Computed values

compound & symmetry & case & method & remark & largest atomic spin magnetic moment [μ_B] & observed \\
\hline
LaGdO$_{2}$Te & P3m1, no. 156 & - & DFT-LDA & - & 6.860 & - \\
VNbO$_{4}$ & Cmmm, no. 65 & - & DFT-LDA & doubtful: differences from other cells or methods may come from unequal k-meshes, smearings or other settings & 1.081 & - \\
SrCr$_{2}$Ga$_{2}$O$_{7}$ & C2/c, no. 15 & - & r2SCAN meta-GGA & - & 2.850 & - \\
GdHgPb & P6$_{3}$/mmc, no. 194 & - & DFT (PBEsol) & - & 6.986 & - \\
MnZnSb2O7 & C2 & +1.6% uniaxial strain along [010] & PBEsol+U & - & 4.149 & - \\
NaCrSe$_{2}$ & C2/m, no. 12 & at 3 GPa & DFT (PBEsol) & not the ground state & 2.701 & NaCrSe2 (R-3m) at ambient pressure: ordered moment 2.36 μB (for Cr, powder neutron diffraction) \\
FePO$_{4}$ & Cmcm, no. 63 & -2% biaxial strain in the (001) plane & DFT (PBEsol) & - & 3.868 & FePO4 (Pnma): ordered moment 4.15 μB (for Fe, at 2 K, by neutron diffraction, on a powder) \\
K$_{5}$Cr$_{8}$O$_{16}$ & P$\bar{1}$, no. 2 & - & r2SCAN meta-GGA & - & 2.780 & - \\
Na2CuGe2O6 & P21/c & - & PBE+U+D3(BJ) & - & 0.659 & - \\
Ba$_{2}$SmPaO$_{6}$ & Fm$\bar{3}$m, no. 225 & - & HSE06 hybrid DFT & - & 4.915 & - \\
MnPS$_{3}$ & - & freestanding sheet & DFT (PBEsol) & not the ground state & 4.280 & - \\
Cs$_{4}$MnNi$_{3}$F$_{12}$ & R$\bar{3}$m, no. 166 & - & DFT (PBE) & - & 4.961 & - \\
NiTlFeO4 & Pnma & - & PBE+U & - & 4.300 & - \\
LiFeI$_{4}$ & - & freestanding sheet & PW91 & - & 3.283 & - \\
VSSe & - & sheet & PBE+U & - & 1.310 & - \\
K$_{2}$CuF$_{4}$ & Fmmm, no. 69 & - & DFT (PBEsol) & not the ground state & 0.390 & - \\
Lu$_{2}$NiSn$_{3}$ & P6$_{3}$/mmc, no. 194 & - & DFT (PBE) & - & 0.000 & - \\
YCr6Ge6 & P6/mmm & - & DFT (PBE) & - & 0.000 & - \\
VFeP$_{2}$S$_{6}$ & C2, no. 5 & -1% biaxial strain in the (001) plane & r2SCAN+rVV10 & - & 3.260 & - \\
MnMoN$_{2}$ & P$\bar{6}$m2, no. 187 & +2% biaxial strain in the (11-20) plane & HSEsol & - & 3.804 & - \\
Bi2AlFeO6 & Cm & on the lattice of Bi2RuFeO6 & revTPSS & - & 4.008 & - \\
MnBr2 & C2/m & at 1.5 GPa & HSE06 hybrid DFT & - & 4.529 & MnBr2 (CdI2 type, P-3m1) at ambient pressure: ordered moment 5 μB (for Mn) \\
Ag$_{4}$Cr$_{3}$MnO$_{8}$ & C2/m, no. 12 & - & r2SCAN meta-GGA & - & 3.810 & - \\
KSrFeO$_{3}$ & Cmce, no. 64 & - & r2SCAN meta-GGA & - & 3.850 & - \\
Sb$_{2}$RuFeO$_{6}$ & C2/m, no. 12 & at 20 GPa & DFT (PBEsol) & doubtful & 1.796 & - \\
KCoPbO4 & Pnma & - & r2SCAN meta-GGA & - & 2.810 & - \\
Li$_{8}$CrO$_{6}$ & P6$_{3}$cm, no. 185 & - & PBE+U & - & 1.960 & - \\
tetragonal PbVO$_{3}$ & - & - & r2SCAN meta-GGA & - & 0.985 & - \\
Cr$_{5}$In$_{3}$Ge & P$\bar{3}$c1, no. 165 & - & DFT (PBE) & - & 3.050 & - \\
MgCoCrO4 & Pnma & - & PBE+U & - & 2.930 & - \\
CoCr$_{3}$O$_{7}$ & R$\bar{3}$, no. 148 & - & r2SCAN meta-GGA & - & 2.810 & - \\
MnSnSe$_{3}$ & R3, no. 146 & -1% uniaxial strain along [0001] & HSE06 hybrid DFT & - & 4.376 & - \\